Computed values

monoclinic CuZnV₂O₆ (C2) | r2SCAN+U | volume per atom: 10.8 Å^3/atom
InCrBr7 (P-1) | r2SCAN+U+rVV10 | volume per atom: 32.1 Å^3/atom
MgZn7Co16S32 (P-43m) | r²SCAN | volume per atom: 15.8 Å^3/atom
tetragonal Th₂Fe₃Pd₁₅ (P4/mmm) | r²SCAN | volume per atom: 16.0 Å^3/atom
Mn2Au3Sb3 (I-4m2) | r2SCAN+rVV10 | volume per atom: 23.4 Å^3/atom
monoclinic Ga₂O₂(SeO₃) (P2₁/c) | r2SCAN+rVV10 | volume per atom: 11.4 Å^3/atom
Na3Cu3O4 (P-1) | r2SCAN+U | volume per atom: 12.2 Å^3/atom
triclinic PtMoTe₄ (P1̄) | r2SCAN+rVV10 | volume per atom: 25.9 Å^3/atom
Ba2CePdO6 (Fm-3m) | HSE06 | volume per atom: 14.6 Å^3/atom
monoclinic AlBSF₄ (P2₁) | r2SCAN+rVV10 | volume per atom: 13.7 Å^3/atom
orthorhombic AgCu₂AsS₄ (Pmn2₁) | r2SCAN+rVV10 | volume per atom: 19.2 Å^3/atom
monoclinic LaVMn₂ (P2₁/c) | r²SCAN | volume per atom: 20.4 Å^3/atom
CaTi2O4 (I4122) | r²SCAN | volume per atom: 11.7 Å^3/atom [observed: CaTi2O4 (Cmcm): volume = 10.87 Å³/atom (diffraction)]
monoclinic WSb₂Se₅ (P2₁/c) | r2SCAN+rVV10 | volume per atom: 25.5 Å^3/atom
orthorhombic Fe₂Al₂Si₃ (Cmcm) | r²SCAN | volume per atom: 12.7 Å^3/atom
NiGaO3 (P-1) | r2SCAN+U | volume per atom: 10.1 Å^3/atom
triclinic CuTi₂SbO₆ (P1̄) | r2SCAN+rVV10 | volume per atom: 13.0 Å^3/atom
Be4P2S (I-4m2) | r2SCAN+rVV10 | volume per atom: 13.4 Å^3/atom
triclinic CrMoF₇ (P1) | r2SCAN+U+rVV10 | volume per atom: 13.1 Å^3/atom
Sr2AuGaS4 (C2/m), no spin | r²SCAN | volume per atom: 25.4 Å^3/atom
triclinic CuMg₃SbF₅ (P1) | r2SCAN+rVV10 | volume per atom: 13.2 Å^3/atom
SiTeS4 (C2/m) | r2SCAN+rVV10 | volume per atom: 23.9 Å^3/atom
CuNb2O6 (Pbcn) | r2SCAN+U | volume per atom: 11.3 Å^3/atom [observed: volume = 11.26 Å³/atom (diffraction)]
monoclinic zinc pyroarsenate (Zn₂As₂O₇) (C2/m) | r²SCAN | volume per atom: 11.9 Å^3/atom [observed: Zn2As2O7 (C2/c): volume = 12.13 Å³/atom (240 K, diffraction)]